First-principles data

Mg3Sc4Al (P4/mmm) was studied in DFT (PBEsol) (remark: without LO-TO splitting), where its maximum zone-center phonon frequency (no LO-TO splitting) equals 275 1/cm.
Within OFR2, CoNiP (P4/nmm) (-3% equibiaxial strain in (100)) is found to have a mean atomic volume of 10.3 A^3/atom.
Within DFT (PBEsol), C₁₃H₁₁Br₂N₂Sb (Cm) (at 8 GPa) is found to have a min. optical phonon freq. at Γ (imag. as negative) of 76.36 1/cm, a one-third of the trace of the high-frequency dielectric tensor of 5.245 and a direction-averaged n(0) of 2.290.
Within PET-OMat-S (machine-learned potential), Ni₆SiTa (P4/mmm) is found to have a bulk modulus K of 219 GPa.
Within PET-MAD-S 1.6+D3(BJ) (machine-learned potential), Cd₃Hg₂S₈Zn₃ (P3m1) (-1.5% axial strain in the [0001] direction) is found to have a mean atomic volume of 22.8 A^3/atom.
Within TM, Cl₆Mg₂Pb (P-31m) (+3% biaxial (0001) strain at constant perpendicular cell length) is found to have a strain energy of 12.41 meV/atom and an average in-plane stress (σ_xx + σ_yy)/2 (tensile > 0) of 2.644 GPa.
B₇N₅P₂ (R3m) was studied in DFT (PBEsol), where its ΔE_f equals -0.67 eV/atom.
When C5H6N2O5 (P-1) at ambient pressure is measured, the volume is 9.51 Å³/atom (298 K, diffraction). C5H6N2O5 (P-1) (at 3 GPa) was studied in rVV10, where its mean atomic volume equals 8.0 A^3/atom.
Experiment gives unstrained SSn (orthorhombic, Pnma) a hole mass of 0.95 m_e (density-of-states). SSn (P2₁/m) (+2% equibiaxial strain in (001)) was studied in optB88-vdW, where its m_h* (harmonic average over directions) equals 0.195 m_0.
Cr₃FeS₄ (I-42m) was studied in r2SCAN meta-GGA (remark: doubtful: the cell isn't fully relaxed), where its DOS near E_F (about ±0.2 eV) equals 1.217 states/eV per atom, its electron spin polarization in an energy window around E_F equals -2.87 % and its maximum site-projected spin moment equals 3.780 μB.
In experiments on unstrained NbTe2 (C2/m), the band gap is 0 eV (a metal, no gap). monoclinic NbTe₂ (+1.5% axial strain in the [010] direction) was studied in TASK, where its theoretical energy band gap equals 0.00 eV.
Ag₄Se₈Sn₃ (R-3m) (-0.8% equibiaxial strain in (11-20)) was studied in DFT (PBEsol), where its mean atomic volume equals 24.0 A^3/atom.
AlBLi₂Se₄ (I-4) was studied in PET-OMAD-S+D3(BJ) (machine-learned potential), where its ΔE_f equals -0.77 eV/atom.
AlBSb₂ (R3m) was studied in r2SCAN meta-GGA, where its lattice parameter a equals 4.033 Å, its unit-cell edge length c equals 40.42 Å, its D_calc equals 4.923 g cm⁻³, its average nearest-neighbor distance equals 2.412 Å, its smallest first-neighbour distance of antimony equals 2.278 Å and its d_max from Sb to its first coordination shell equals 2.677 Å.
Within DFT (PBEsol), Fe₂MnNi₅Pt₂ (P4/mmm) (-1% axial strain in the [100] direction) is found to have a mean atomic volume of 11.8 A^3/atom.
Ga₃Te₄ (C2/m) was studied in PET-OMat-S (machine-learned potential), where its mean atomic volume equals 30.7 A^3/atom.